HSE gives Li$_{2}$SiTeSe$_{2}$ (Cmc2$_{1}$, no. 36) a calculated band gap of 2.83 eV. r²SCAN gives Sc$_{3}$YO$_{6}$ (Ia-3, no. 206) a density of 4.21 g/cm³, an energy above competing phases of 33 meV/atom and a cohesive energy of 7.15 eV/atom. r2SCAN, against HSE06's band edges predicts that interstitial H in PdHf2S4 (C2/m) has a defect's donor level, below the conduction-band bottom of 0.06 eV, a defect's acceptor level, above the valence-band top of 1.08 eV, a defect's deepest level, from the nearer band edge of 0.06 eV and a formation energy of interstitial H⁺ at the valence-band top of 0.71 eV. r²SCAN gives scheelite-type ReTlO$_{4}$ a net magnetic moment of 0.00 μB/atom. In the lab, Ni21B6Sb2 (Fm-3m) shows a volume of 10.22 Å³/atom (diffraction). r²SCAN gives Ni21B6Sb2 (Fm-3m) a volume of 10.0 Å³/atom. r²SCAN predicts that a (0 1 0) slab of In$_{2}$NiZn$_{21}$Te$_{24}$ (Pm, no. 6) (remark: on the second side of (010), next to Ni and Zn, at a higher saddle than the lowest, with the bond at 1.27 Å) has a transition-state energy for splitting H2 in r2SCAN of 0.85 eV. r2SCAN+rVV10 gives Cd$_{30}$Hg$_{4}$Te (P3, no. 143) a density of 8.99 g/cm³, an energy above competing phases of 31 meV/atom, a cohesive energy of 1.30 eV/atom and a states at Fermi level of 0.23 per eV per atom. r²SCAN gives the (11-20) surface of Be6TeS5 (P3m1) an ionization energy of 5.12 eV. HSE predicts that AgSr$_{4}$O$_{6}$ (C2/c, no. 15) has a calculated least direct gap of 1.74 eV. r²SCAN gives Al$_{2}$SrGe$_{2}$ (P-3m1, no. 164) a bulk modulus of 61 GPa. As measured, LiF (rock salt, Fm-3m) has a formation enthalpy of -146 kcal/mol, or -3.17 eV/atom. r²SCAN predicts that LiF (Pnma) has a formation energy of -3.10 eV/atom. r²SCAN predicts that BiAsO$_{3}$ (P2$_{1}$/c, no. 14) has a formation energy of -1.31 eV/atom. r²SCAN predicts that the (110) surface of Na3Al2V3O12 (Ia-3d) has a surface energy of 0.95 J/m2. optB86b-vdW gives MgLi$_{5}$NaTe$_{4}$ (P2$_{1}$/m, no. 11) a calculated band gap of 2.45 eV. a hydrogen-like model (on r2SCAN's band mass) gives Ge$_{As}$ in cubic BAs (remark: a hydrogen-like estimate) a defect's deepest level, from the nearer band edge of 0.07 eV and a Ge's acceptor level above the valence-band top of 0.07 eV. r2SCAN+rVV10 gives a (1 1 0) slab of AlGaCuLiS$_{4}$ (I-4, no. 82) a surface energy of 0.75 J/m2.